First-principles data

[HSE06@PBE] ordered Ga0.5Al0.5As (P3m1): theoretical Eg = 1.75 eV
[HSE03] Zn6Bi3BrCl2 (P31m): theoretical Eg = 0.00 eV
[LDA] Mg2CaHgO4 (R3m), at 20 GPa: theoretical Eg = 1.50 eV
[PBE] BaSrZrTiO6 (Pmm2), +1.5% uniaxial strain along [001]: theoretical Eg = 2.43 eV
[PBE+D3(BJ)] LiMo3S6 (P-3m1), at 3 GPa: theoretical Eg = 0.00 eV
[PBEsol] BaAu5 (P6/mmm), +4.5% uniaxial strain along [1-100]: theoretical Eg = 0.00 eV; vs expt.: unstrained BaAu5 (P6/mmm): band gap = 0 eV (a metal, no gap)
[r²SCAN+rVV10] Cu2ClI (Amm2): theoretical Eg = 0.37 eV
[PBE0@PBE] LaLuO3 (P3m1): theoretical Eg = 6.72 eV; vs expt.: LaLuO3 (Pnma): optical gap = 5.6 eV (at an unstated temperature, on a single crystal)
[HSE06] ordered SnS0.5Se0.5 (R-3m): theoretical Eg = 0.15 eV
[HSE06@PBE] NaAlTe2 (I4/mcm): theoretical Eg = 1.90 eV
[r2SCAN] CuCdSe2 (R3m): theoretical Eg = 0.00 eV
[PBE] TaVC2 (P-6m2), -1% uniaxial strain along [0001]: theoretical Eg = 0.00 eV
[HSE06@PBE] HfZrS3Se (P3m1), -1% uniaxial strain along [0001]: theoretical Eg = 1.27 eV
[PBEsol] TiVMoN3 (P3m1), at 6 GPa: theoretical Eg = 0.00 eV
[WC] InAgO (Cmme), at 9 GPa: theoretical Eg = 0.00 eV
[rev-vdW-DF2] CoSbO3 (P4mm): theoretical Eg = 0.68 eV
[HSE06@PBE] BiSbS3, ultrathin sheet: theoretical Eg = 1.41 eV
[HSE06@PBE] RbSO2F (P21/m), +1% biaxial strain in the (001) plane: theoretical Eg = 5.74 eV
[GW (G0W0@PBE)] Janus SnSSe, +0.5% biaxial strain in the (0001) plane: theoretical Eg = 1.23 eV; vs expt.: SnSSe (alloy, P-3m1): band gap = 1.59 eV (nanostructure, diffuse reflectance)
[WC] ordered NbAs0.5P0.5 (Imm2), +1.6% biaxial strain in the (001) plane: theoretical Eg = 0.00 eV
[HSE06@PBE] W3MoS2Se6 (P3m1): theoretical Eg = 0.97 eV
[LDA] Mn3Co3Pt2 (P4mm), +2.4% uniaxial strain along [110] (remark: not the ground state): theoretical Eg = 0.00 eV
[PBEsol] PtPdS4, sheet, +3% biaxial strain in its plane: theoretical Eg = 0.92 eV
[r2SCAN] Na2TaAsO6 (R-3): theoretical Eg = 3.31 eV
[HSE06] Cs2NaScBr6 (Fm-3m), on the lattice of Cs2NaScI6: theoretical Eg = 4.63 eV
[PBE0] ordered Sn0.5Ge0.25Si0.25 (P-4m2), +0.5% uniaxial strain along [110]: theoretical Eg = 1.21 eV
[HSE06@PBE] SrPbHf2O6 (I-42m): theoretical Eg = 4.67 eV
[LDA] zinc-blende ZnS (F-43m), -1.2% biaxial strain in the (001) plane: theoretical Eg = 2.14 eV; vs expt.: unstrained ZnS (zincblende, F-43m): band gap = 3.66 eV (300 K, direct)
[r²SCANh] ScCuS2 (P3m1): theoretical Eg = 1.78 eV; vs expt.: band gap = 2.05 eV (powder, diffuse reflection spectroscopy)
[r2SCAN] Sn3SiGe2 (Imm2), -2% biaxial strain in the (001) plane: theoretical Eg = 0.00 eV
[HSEsol] Ti3SSe5 (P3m1): theoretical Eg = 0.00 eV
[LDA (VWN)] fcc erbium metal (remark: not the ground state): theoretical Eg = 0.00 eV; vs expt.: Er (P63/mmc): band gap = 0 eV (a metal, no gap)